## ScGaN2 [P3m1]
DFT (PBEsol) results
remark: without LO-TO splitting
top optical phonon: 617 cm⁻¹

## Sc₃TaO₇ [#20], (001) in-plane biaxial strain of -2%
revTPSS results
mean electron mass: 1.34 electron masses

## GeSi₇ [#6], same cell size and shape as PbSi₇
DFT (PBEsol) results
bulk modulus: 64 GPa

## cubic perovskite barium zirconium oxide
HSE06@PBE results
calculated band gap: 5.05 eV
measured: band gap 4.93 eV (powder, diffuse reflectance)

## rhenium(VI) oxide (ReO₃) [#182], (0001) in-plane biaxial strain of +1.5%
MACE-MPA-0 (machine-learned potential) results
volume: 12.2 Å³ per atom
measured: unstrained ReO3 (Pm-3m): volume 13.02 Å³/atom (diffraction)

## Co₂NiSi₆ [#65]
DFT (PBEsol) results
density: 5.056 g/cm³
mean distance to the nearest neighbour: 2.298 Å
lattice constant a: 5.327 Å
lattice constant b: 16.00 Å
lattice constant c: 5.318 Å

## matlockite (PbFCl) [#129]
DFT (PBE) results
volume: 21.3 Å³ per atom
measured: volume 20.32 Å³/atom (diffraction)

## tungsten triselenide (WSe₃) [#191]
rev-vdW-DF2 results
calculated band gap: 0.00 eV